Computed values

When LiZnPO4 (space group Cc) is calculated with PBE+D3, the ion-clamped dielectric constant is 2.71. When chalcostibite copper antimony disulfide (space group Pnma, orthorhombic) is calculated with r2SCAN-L (remark: without LO-TO splitting), the maximum zone-center phonon frequency (no LO-TO splitting) is 332 cm⁻¹. Experimentally, CuSbS2 (orthorhombic chalcostibite, Pnma) has a highest zone-centre phonon of 332 cm⁻¹ (film, Raman spectroscopy). When Ag3VO4 (silver orthovanadate) (space group C2/c, monoclinic) is calculated with B3LYP, the calculated electronic band gap is 2.89 eV. We ran DFT-PBE on Bi12SiO20 (bismuth silicon oxide) (space group I23, cubic) and found that its elastic stiffness constant C33 is 104 GPa, its elastic stiffness constant C44 is 18.5 GPa and its elastic stiffness constant C66 is 18.5 GPa. As measured, it has a C44 of 24.7 GPa. When Rh3Nb (space group Pm-3m, cubic) is calculated with MACE-MPA-0 (a learned potential that was trained on PBE), at its own relaxed structure and not DFT's, the atomic volume is 14.9 A^3/atom. In the lab, Rh3Nb (Pm-3m) shows a volume of 14.34 Å³/atom (diffraction). When YB6 (yttrium hexaboride) (space group Pm-3m, cubic) is calculated with revPBE+D3, the atomic volume is 9.6 A^3/atom. When PrScO3 (space group Pnma) is calculated with DFT-PBE (remark: 4f levels left out), the calculated electronic band gap is 4.32 eV. Experimentally, it has a band gap of 4.74 eV. When LiSrAl3N4 (strontium lithium nitridoaluminate) (space group P-1, triclinic) is calculated with RPBE, the E_f is -0.99 eV atom⁻¹. When rhombohedral Bi2Se3 (space group R-3m) is calculated with HSE06+D3, the K_0 is 46 GPa. Experimentally, Bi2Se3 (R-3m) has a bulk modulus of 32.9 GPa (powder, equation-of-state fit). We ran PBE+D3 on BeAl2O4 (beryllium aluminate) (space group Pnma, orthorhombic) and found that its lattice parameter a is 9.432 Å, its cell length b is 5.491 Å and its lattice constant c is 4.436 Å. When it is measured, a = 9.396, b = 5.471, c = 4.424 Å (298 K, diffraction, on the paper's own axes). When CrC6O6 (chromium hexacarbonyl) (space group Pnma, orthorhombic) is calculated with LAK, the calculated electronic band gap is 3.64 eV. When scheelite-type strontium molybdate is calculated with RPBE, the atomic volume is 16.0 A^3/atom. As measured, it has a volume of 14.64 Å³/atom (298 K, diffraction). When paraelectric antimony sulfoiodide is calculated with DFT (r2SCAN), the G_iso is 8.06 GPa, the orientation-averaged Young's modulus is 20.4 GPa, the isotropic Poisson's ratio is 0.265, the elastic stiffness constant C11 is 20.0 GPa, the elastic stiffness constant C12 is 5.6 GPa and the elastic stiffness constant C33 is 22.2 GPa. We ran hybrid DFT (HSE06) on pyrite-type RhSe2 (space group Pa-3) and found that its lattice parameter a is 6.027 Å. When it is measured, a = 6.002 Å (pyrite, 66.7 at.% Se, X-ray powder diffraction). When AsSeI (space group P2_1/c, monoclinic) is calculated with DFT-PBEsol, the atomic volume is 29.9 A^3/atom. Experimentally, AsSeI (P21/c) has a volume of 30.09 Å³/atom (diffraction). When siderite (FeCO3) (space group R-3c) is calculated with DFT-PBE, the E_f is -1.17 eV atom⁻¹. In the lab, it shows a formation enthalpy of -178 kcal/mol (siderite, 298 K). We ran optB88-vdW on t-sodium thioantimonate and found that its E_f is -0.87 eV atom⁻¹. When akermanite dicalcium magnesium disilicate is calculated with r2SCANh, the calculated electronic band gap is 6.11 eV. Experiment gives Ca2MgSi2O7 (P-421m) an optical gap of 7.0 eV (roughly, between 10 K and room temperature, from the excitation spectra of Eu²⁺). When D022 vanadium trialuminide (space group I4/mmm, tetragonal) is calculated with DFT-PBEsol, the atomic volume is 14.4 A^3/atom. We ran HSE06 with spin-orbit coupling on Ge (germanium) (using the r²SCAN-relaxed structure) and found that its calculated lowest direct bandgap is 0.66 eV. We ran r2SCAN+D3 on Ti4CdCu3O12 (space group Im-3, cubic) (remark: in its own antiferromagnetic order) and found that its total magnetic moment per atom is 0.00 μB/atom. When B4C (boron carbide) (space group Cm, monoclinic) is calculated with hybrid DFT (HSE06), the E_f is -0.12 eV atom⁻¹. Experimentally, B4C (R-3m) has a formation enthalpy of -0.1484 eV/atom (298 K). When monoclinic thorium dicarbide is calculated with PET-OMATPES (a learned potential that was trained on r2SCAN), at its own relaxed structure and not DFT's, the E_f is -0.39 eV atom⁻¹. When ThC2 (C2/c) is measured, the formation enthalpy is -117.2 kJ/mol (monoclinic, 298 K). We ran vdW-DF2 on Al3Ni2Ce (space group P6/mmm, hexagonal) and found that its v_L is 5.54 km/s, its v_T is 3.29 km/s and its Debye temperature is 420 K. We ran r2SCAN0 on hexagonal Na3Sb (space group P63/mmc) and found that its E_f is -0.62 eV atom⁻¹. When it is measured, the formation enthalpy is -200 kJ/mol, or -0.52 eV/atom. When hafnium indium carbide MAX phase is calculated with DFT-PBEsol, the v_L is 4.84 km/s, the v_T is 2.93 km/s and the Debye temperature is 373 K. When it is measured, the Debye temperature is 330 K (211 MAX phase, calorimetric). We ran r2SCAN+D4 on TiP-type molybdenum monocarbide and found that its lattice parameter a is 3.009 Å and its lattice constant c is 10.591 Å. Experimentally, it has a = 2.932, c = 10.97 Å (γ', TiP type, probably stabilised by oxygen or other impurities). When B2 AgLa is calculated with MS2, the E_f is -0.22 eV atom⁻¹. We ran vdW-DF2 on ZnIn2Te4 (zinc indium telluride) (space group I-4, tetragonal) and found that its lattice parameter a is 6.422 Å and its lattice constant c is 13.001 Å. Measurements on it find a = 6.122, c = 12.24 Å (defect chalcopyrite, 298 K). When MoPt2-type Pt2V is calculated with PBE+D3, the atomic volume is 14.2 A^3/atom. In experiments on it, the volume is 14.39 Å³/atom (diffraction). When hexagonal chromium monohydride is calculated with DFT (r2SCAN), the K_0 is 84 GPa. Measurements on it find a bulk modulus of 248 GPa (298 K, DAC XRD compression). When spinel LiTi2O4 (space group Fd-3m) is calculated with DFT (LDA), the atomic volume is 10.1 A^3/atom. When it is measured, the volume is 10.55 Å³/atom (diffraction).